EAM (force field) gives PtCuAl3 in P3m1 (+2% biaxial strain in the (0001) plane) a lowest optical phonon at the zone centre (negative if imaginary) of 53.23 cm⁻¹.
PET-OMat-S+D3(BJ) (machine-learned potential) predicts that Mg7SeTe6 in R-3m (-1.2% biaxial strain in the (0001) plane) has an energy relative to the unstrained cell of 2.414 meV/atom and a mean in-plane stress, positive in tension of -1.360 GPa.
LDA gives Ti3Hf2C2N3 in Imm2 (-1% biaxial strain in the (001) plane) a density of states within about 0.2 eV of the Fermi level of 0.349 states/eV per atom.
PBEsol gives GeYSb3Te7 in P3m1 an electron effective mass of 0.28 electron masses.
HSE06@PBE predicts that W2Mo2S5Se3 in Cm (+6.75% shear strain between [001] and [010]) has a calculated band gap of 1.32 eV.
PET-OMAD-S (machine-learned potential) gives Rb3Bi2 in C2/c a formation energy of -0.32 eV per atom.
PBEsol predicts that B3 magnesium selenide has a mean electronic relative permittivity of 4.730, a long-wavelength refractive index (mean over directions) of 2.175 and a birefringence (extraordinary less ordinary index) of 0.000. Measurements on MgSe (phase not stated) find a refractive index of 2.42 (at 589 nm). Measurements on MgSe (rock-salt, Fm-3m) find an electronic permittivity of 5.95.
PET-OMat-S (machine-learned potential) predicts that iridium(IV) oxide (IrO2) in P42/mnm (-1% uniaxial strain along [110]) has a volume of 10.9 Å³ per atom. When unstrained IrO2 (P42/mnm) is measured, the volume is 10.68 Å³/atom (diffraction).
SevenNet-l3i5+D3(BJ) (machine-learned potential) predicts that hexagonal cadmium(II) telluride in P63mc (remark: without LO-TO splitting) has a highest zone-center phonon of 145 cm⁻¹. Experiment gives CdTe (F-43m) a highest zone-centre phonon of 141 cm⁻¹ (Raman scattering).
r2SCAN predicts that KScPb2O6 in Amm2 has a lattice constant a of 8.438 Å, a lattice constant b of 5.890 Å, a lattice constant c of 6.150 Å, a density of 6.459 g/cm³ and a mean distance to the nearest neighbour of 2.169 Å.
PBE gives a freestanding sheet of HfTaSe4 (-1% uniaxial strain in its plane, at right angles to a shortest lattice vector) a transverse strain in the plane of 0.197 %.
PBE predicts that fluorite zirconium(IV) oxide (at 6 GPa) has a volume of 10.9 Å³ per atom. As measured, ZrO2 (Fm-3m) at ambient pressure has a volume of 10.99 Å³/atom (diffraction).
r2SCAN+rVV10 predicts that boron nitride (BN) in P-6m2 has a bulk modulus of 149 GPa. In experiments on BN (cubic, F-43m), the bulk modulus is 369 GPa.
PBEsol gives SnSi6Ge7 in C2 a shortest distance from Si to its first shell of neighbours of 2.393 Å and a longest distance from Si to its first shell of neighbours of 2.423 Å.
PBEsol predicts that YInGaN3 in C2/m (on the lattice of YInAlN3) has a hole mass (harmonic mean over directions) of 0.637 m_e.
PET-MAD-S 1.6 (machine-learned potential) predicts that KTe2Se6 in R-3m has an elastic constant C11 of 26.93 GPa, an elastic constant C12 of 21.94 GPa, an elastic constant C13 of 14.42 GPa, an elastic constant C33 of 41.74 GPa and an elastic constant C44 of 0.16 GPa.
r2SCAN predicts that Zr2Si3CGe4 in R3m has a calculated band gap of 0.00 eV.
PET-OMat-S+D3(BJ) (machine-learned potential) predicts that Na2CoGaO4 in C2/m (+2.4% uniaxial strain along [010], other dimensions held) has a lowest optical phonon at the zone centre (negative if imaginary) of 171.3 cm⁻¹.
PBE predicts that Co2CuIn in P3m1 (on the lattice of Co2CuAl) has a magnetic moment of 0.75 μB per atom.
LDA predicts that Ir2NiSi6 in P-3m1 has a volume of 14.4 Å³ per atom.
r2SCAN gives Ba2ZrTiO6 in P4/mmm (+1% biaxial strain in the (110) plane) an energy relative to the unstrained cell of 2.619 meV/atom and a mean in-plane stress, positive in tension of 3.350 GPa.
LDA gives VWSe2Te2 in P3m1 a magnetic moment of 0.13 μB per atom.
SevenNet-0+D3(BJ) (machine-learned potential) gives In2Ga6Te3Se5 in P3m1 (+1.2% shear strain between [1-100] and [0001]) an energy relative to the unstrained cell of 0.074 meV/atom and a shear stress of 0.072 GPa.
r2SCAN+rVV10 gives SnMoSe2S2 in P3m1 a density of states at the Fermi level of 0.217 states/eV per atom.
revTPSS gives NbTa3Si4 in Pmmm (at 20 GPa) a density of states within about 0.2 eV of the Fermi level of 0.386 states/eV per atom.
PBE gives Zn2SiMoO7 in Cm a calculated smallest direct gap of 2.364 eV.
LDA predicts that bismuth tetrathiophosphate (BiPS4) in I-4 has a formation energy of -0.32 eV per atom.
PBEsol gives YScAlN3 in Cm (remark: doubtful) an electron effective mass of 0.29 electron masses.
PBE predicts that Mn4Ir3RhSi4 in Pm (-0.8% uniaxial strain along [010]) has a volume of 14.0 Å³ per atom.
WC predicts that La2RuVO6 in P4/mmm (remark: doubtful) has a magnetic moment of 0.11 μB per atom.
r2SCAN gives CoPd3Ni2Si3 in P3m1 a volume of 14.0 Å³ per atom.
PBEsol+D3(BJ) gives rocksalt silver monochloride in Fm-3m (+1% biaxial strain in the (001) plane, other dimensions held) a calculated band gap of 0.92 eV. As measured, unstrained AgCl (Fm-3m) has a band gap of 3.0 eV.